DFT results

At the PBE level, the (11-20) B1 P1 surface (R-3m, rhombohedral) (4.8 Å film) shows a vacuum work function of 5.43 eV.
According to AM05, a (111)-oriented film of Ni (about 14 Å thick) has a vacuum work function of 5.13 eV.
According to PBEsol+D3(BJ), the (100) theta-Al2Cu surface (I4/mcm, tetragonal) (12.1 Å film) has a vacuum work function of 4.40 eV.
According to WC, the (110) Ba1 Ge5 surface (Imma, orthorhombic) (4.2 Å film) has a vacuum work function of 4.02 eV.
According to LDA, Sb substituting for S in a sheet of MoS2 (4.17% Sb) (remark: doubtful) has a vacuum work function of 5.78 eV.
According to PBEsol, the (110) B4 Cr1 surface (Immm, orthorhombic) (9.7 Å film) has a vacuum work function of 5.34 eV.
Measurements on the (110) surface of Pd (Fm-3m) find a work function of 5.2 eV ((110) face). At the PBEsol level, the (110) surface of Pd (Fm-3m) (7.0 Å film) shows a vacuum work function of 4.89 eV.
At the PBEsol level, the (010) ordered Zr0.5Ti0.5C surface (Pmmn, orthorhombic) (6.8 Å film) shows a vacuum work function of 4.17 eV.
According to WC, a (110)-oriented film of In1 Te1 (about 11 Å thick) has a vacuum work function of 4.48 eV.
Experiment gives Ag (Fm-3m) a work function of 4.3 eV (approximate). At the r2SCAN level, the (0001) surface of hcp Ag (P63/mmc) (19.1 Å film) shows a vacuum work function of 4.35 eV.
According to PBE, the (11-20) C1 Hf1 N1 Ti1 surface (R3m, rhombohedral) (7.8 Å film) has a vacuum work function of 2.99 eV.
According to rev-vdW-DF2, the (010) surface of PtSeTe (Cm) (3.9 Å film) has a vacuum work function of 4.57 eV.
At the PBEsol level, a (110)-oriented film of Ag1 Sc1 (about 10 Å thick, with Zn for the outermost Sc) shows a vacuum work function of 4.18 eV.
According to PBEsol, the (010) Mo1 N4 Ta2 W1 surface (Cm, monoclinic) (7.6 Å film) has a vacuum work function of 3.96 eV.
At the PBEsol level, the (11-20) Al1 Mg4 Sb1 surface (R-3m, rhombohedral) (9.4 Å film) shows a vacuum work function of 3.66 eV.
According to PBE, the (101) ordered W0.5Mo0.5Si2 surface (P4/mmm, tetragonal) (11.9 Å film) has a vacuum work function of 5.12 eV.
In the lab, VSe2 (P-3m1) shows a work function of 5 eV (film, 1 layer, 300 K, synchrotron photoemission). At the r2SCAN level, a sheet of VSe2 (P-3m1) (4 layers) (remark: doubtful) shows a vacuum work function of 5.07 eV.
According to r2SCAN+SOC, the (010) surface of ThWB4 (Cmmm) (9.6 Å film) has a vacuum work function of 3.14 eV.
At the PBEsol level, the (010) Ca1 Sn1 surface (Cmcm, orthorhombic) (22.6 Å film) shows a vacuum work function of 2.55 eV.
According to PBEsol, the (111) surface of GdPd3 (Pm-3m) (7.1 Å film) has a vacuum work function of 4.12 eV.
At the LDA level, the (010) surface of ZrTiSi2 (Pmc21) (15.4 Å film) shows a vacuum work function of 3.65 eV.
At the PBEsol level, the (010) Ge3 Pb1 Si2 surface (Imm2, orthorhombic) (18.4 Å film) shows a vacuum work function of 4.69 eV.
At the PW91 level, the (110) ordered Hf0.5Zr0.5C surface (P4/mmm, tetragonal) (7.0 Å film) shows a vacuum work function of 3.81 eV.
According to LDA, the (001) surface of CoNiSi4 (C2/m) (19.3 Å film) has a vacuum work function of 5.17 eV.